DFT results

Task: estimate the HSE06 result for CaBeAsF in P4/nmm, no. 129.
Answer: calculated minimum direct band gap 1.81 eV

Task: estimate the HSE06 result for Cs2LiSb in Cmcm.
Answer: calculated minimum direct band gap 1.57 eV

Q: What does HSE06 give for MgSnP₂ in I-42d, no. 122?
A: The calculated minimum direct band gap is 2.14 eV.

Q: What does HSE06 give for InAl3N4 in Cm?
A: The calculated minimum direct band gap is 3.51 eV.

Q: What does HSE06 give for MgAs₂ in I4₁22, no. 98?
A: The calculated minimum direct band gap is 1.50 eV.

Task: estimate the HSE06 result for RaLa₂Sc₂O₇ in P4₂/mnm, no. 136.
Answer: calculated minimum direct band gap 5.29 eV, mass density 6.63 g cm⁻³ and signed distance to the hull of all other phases (positive above) -32 meV atom⁻¹

Task: estimate the r2SCAN+rVV10 result for BaCuTeF in P2₁/m, no. 11.
Answer: calculated minimum direct band gap 1.32 eV
In experiments on BaCuTeF (P4/nmm), the band gap is 2.3 eV (298 K, bulk sample).

Task: estimate the r2SCAN+U+rVV10 result for K₆Na₂MnMo₆O₂₄·12H₂O in R-3m, no. 166.
Answer: calculated minimum direct band gap 2.85 eV

Task: estimate the HSE06 result for rock-salt yttrium nitride.
Answer: calculated minimum direct band gap 1.54 eV
As measured, it has a smallest direct gap of 1.45 eV (powder, optical absorption edge).

Task: estimate the HSE06 result for CsCu₂P in I4₁/amd, no. 141.
Answer: calculated minimum direct band gap 1.84 eV and calculated electronic band gap E_g with SOC included 1.82 eV

Task: estimate the HSE06 result for SnTe (tin telluride) in Cmcm, no. 63.
Answer: calculated minimum direct band gap 0.86 eV and calculated electronic band gap E_g with SOC included 0.12 eV
Experiment gives SnTe (Fm-3m) a band gap of 0.18 eV. Experiment gives SnTe (NaCl type, Fm-3m) a band gap of 0.18 eV (at L).

Q: What does HSE06 give for LiAl₅S₈ in P-42m, no. 111?
A: The calculated minimum direct band gap is 3.68 eV.

Q: What does HSE06 give for ordered CaTe₀.₂S₀.₈ in I4/mmm, no. 139?
A: The calculated minimum direct band gap is 2.66 eV.

Task: estimate the HSE06 result for ZrMoO₅ in C2/c, no. 15.
Answer: calculated minimum direct band gap 3.61 eV and calculated electronic band gap E_g with SOC included 3.57 eV

Task: estimate the HSE06 result for alumotantite (aluminum tantalate).
Answer: calculated minimum direct band gap 5.03 eV

Q: What does HSE06 give for CaBi₂O₅ in Pbca, no. 61?
A: The calculated minimum direct band gap is 1.67 eV.